crystal; symmetry; method; atomic volume [Å³ per atom]; observed
LiSr₃SbO₆; R3̄c, rhombohedral; r2SCAN+rVV10; 14; -
Ba₈Pt₃Ag intermetallic; R3̄m, rhombohedral; rev-vdW-DF2; 45; -
BaGa₂O₃S; Imm2, orthorhombic; HSE; 18; -
Cu₂Al₂TeSe₃; C2, monoclinic; r2SCAN+rVV10; 23; -
Ba₂Au₇In₁₂ intermetallic; P6̄, hexagonal; r²SCAN; 24; -
Ag₅InSn intermetallic; P2₁/m, monoclinic; r²SCAN; 19; -
orthorhombic dicalcium silicide; -; vdW-DF-cx; 27; -
FeOCl-type titanium nitride bromide; -; optB86b-vdW; 18; volume 18.26 Å³/atom (diffraction)
lithium chromium vanadium oxide (Li₃Cr₂VO₆); C2/m, monoclinic; r2SCAN+U; 9; -
Sc₂Si₂O₇ (scandium disilicate); P2₁/c, monoclinic; r²SCAN; 12; Sc2Si2O7 (C2/m): volume 11.47 Å³/atom (diffraction)
PrMg₅ intermetallic; P6/mmm, hexagonal; r²SCAN; 26; -
Rb(O₂)₃; C2/c, monoclinic; r²SCAN; 15; -
copper palladium sulfide (CuPdS₂); Pmna, orthorhombic; r²SCAN; 18; -
bismuth cadmium selenide (Bi₄CdSe₇); C2/m, monoclinic; r2SCAN+rVV10; 28; -
BeCdSi₂P₄; I4̄, tetragonal; HSE; 19; -
Ba₂CaRh intermetallic; Immm, orthorhombic; r2SCAN+rVV10; 42; -
Ga2SiTe; I-42d; r2SCAN+rVV10; 25; -
hafnium vanadium oxide (HfV₂O₆); P4₂/mnm, tetragonal; HSE; 11; -
Nd2NCl; P63/mmc; r²SCAN; 21; -
magnesium mercury sulfide (Mg₃HgS₄); Pmn2₁, orthorhombic; r²SCAN; 23; -
ε-Fe2N-type ditungsten carbide; -; GGA-PBEsol; 12; -
strontium rhodium arsenide (SrRh₃As₂); Imma, orthorhombic; r²SCAN; 18; -
bismuth cadmium manganese oxide (Bi₂CdMnO₆); C2/c, monoclinic; r2SCAN+U; 13; -
Ir₃Zn₅ intermetallic; Amm2, orthorhombic; r²SCAN; 14; -
manganese iron germanide (Mn₃FeGe₂); Amm2, orthorhombic; r2SCAN+rVV10; 14; -
SnGe₂O₆; C2/c, monoclinic; r²SCAN; 13; -
SrZn2(AsO4)2; P21/c; HSE; 15; volume 14.89 Å³/atom (diffraction)
silver iron iodide (Ag₂FeI₄); I4̄2m, tetragonal; r2SCANh; 38; -
Zr₃C₂Bi; P6₃/mmc, hexagonal; r²SCAN; 17; -
Zr₂Pd₂In intermetallic; P4/mbm, tetragonal; r²SCAN; 19; -
GaSiO₃; C2/c, monoclinic; r2SCANh; 15; -
strontium gold silicide (Sr₃Au₄Si₄); Immm, orthorhombic; r²SCAN; 22; -